Calculated properties

Crystal	Symmetry	System	experiment	Theory	Remark	Result
LiBaAs	P-6m2	-1.2% biaxial strain in the (0001) plane	-	DFT (r2SCAN)	-	calculated minimum vertical band gap 0.962 eV
Pt₇PdGeSi₇	Pm	+1.5% [001] uniaxial strain	-	DFT-PBEsol	-	atomic volume 15.1 Å3/atom
melilite-type Ba₂CdGe₂O₇	-	-	-	PET-MAD-S 1.6 (machine-learned potential)	-	atomic volume 17.3 Å3/atom
Th	Im-3m	-	Th (Fm-3m): band gap 0 eV (a metal, no gap)	DFT (r2SCAN)	-	calculated VBM–CBM gap 0.00 eV
MgCu₄Sn	F4̄3m	-2% [110] uniaxial strain	-	DFT (r2SCAN)	-	crystal density 7.793 g cm⁻³; average nearest-neighbor distance 2.578 Å; shortest Sn–neighbor distance in the first coordination shell 2.859 Å; longest Sn–neighbour distance in the first coordination sphere 3.033 Å; ⟨ε⊥⟩ 0.535 %
Cs₃La₃Si₂Br₄	Cc	-	-	DFT-PBE	-	formation enthalpy -1.12 eV/atom
Mg₄HfSnSi₂N₈	P1	-	-	PET-OMAD-S (machine-learned potential)	-	GH 72.10 GPa; aggregate Young's modulus Y (VRH) 185.0 GPa
ordered Ge₀.₂₅Si₀.₇₅	Pmm2	under 4 GPa	-	DFT-PBEsol	-	longest Si–neighbour distance in the first coordination sphere 2.366 Å; relative volume change -4.071 %
Ag3Cu3GaSb	R3m	-	-	DFT-PBEsol	-	atomic volume 15.9 Å3/atom
fluorite-type PtSn₂	-	-	-	DFT-PBEsol	-	single-crystal elastic constant C44 23.70 GPa
TiCr₃N₄	Pm3̄m	-	-	DFT-PBE	-	crystal density 5.896 g cm⁻³; average nearest-neighbor distance 2.091 Å; a-axis lattice constant 4.183 Å; mean bond length between the Cr site and its 6 nearest neighbours 2.091 Å
zincblende GaN	-	under 4 GPa	GaN (zincblende, F-43m) at ambient pressure: band gap 3.3 eV (0 K)	GW (G₀W₀@PBE)	-	calculated VBM–CBM gap 2.79 eV
Hf3GeO8	R-3	-	-	DFT-PBE	-	atomic volume 11.1 Å3/atom
EuSrSeTe	R3m	-4.5% uniaxial strain along [0001], other dimensions held	-	MACE-MPA-0 (machine-learned potential)	-	energy difference ΔE with respect to the unstrained lattice 13.81 meV/atom; longitudinal stress in uniaxial tension (+) or compression (−) -3.000 GPa
hcp Ru	P63/mmc	-	melting point 2310 °C (cph)	DFT-PBEsol	-	mean density of states in a window of roughly ±0.2 eV centred on EF 0.791 states/eV per atom; Tm 2687 K
ZrTe₂	-	2D sheet, biaxial strain ε∥ = +3%	-	DFT-PBE	doubtful	mean density of states in a window of roughly ±0.2 eV centred on EF 0.193 states/eV per atom
MnPdTe₂	P3̄m1	-1.5% [0001] uniaxial strain	-	DFT-PBEsol	-	magnetization M 0.88 μ_B/atom
SnO2	P3121	-	SnO2 (P42/mnm): volume 11.92 Å³/atom (diffraction)	MACE-MPA-0 (machine-learned potential)	-	atomic volume 19.4 Å3/atom
Al₂SiO₅	Cmcm	-	Al2SiO5 (Pnma): band gap 9.1 eV (single crystal, XPS valence edge plus core-level electron energy loss onset)	PBE0@PBE	-	calculated VBM–CBM gap 8.40 eV
Al6PAs3Sb2	Pmm2	+2.4% uniaxial strain along [010], other dimensions held	-	HSE06@PBE	-	calculated minimum vertical band gap 1.338 eV
Ba₂SnO₄	Pnma	-	-	vdW-DF-cx	-	hole effective mass (harmonic mean over directions) 1.372 m₀
Ti8CN7	Cmmm	+1% biaxial strain in the (001) plane	-	DFT-PBE	-	mean density of states in a window of roughly ±0.4 eV centred on EF 0.411 states/eV per atom; energy difference ΔE with respect to the unstrained lattice 3.597 meV/atom; average in-plane normal stress (+ tensile, − compressive) 6.068 GPa
LiBe₂Ge₂	P4/nmm	-	-	WC	-	formation enthalpy -0.03 eV/atom
TaW₂MoSe₈	P3m1	-3.6% (0001) biaxial strain	-	GFN1-xTB (tight binding)	-	atomic volume 17.8 Å3/atom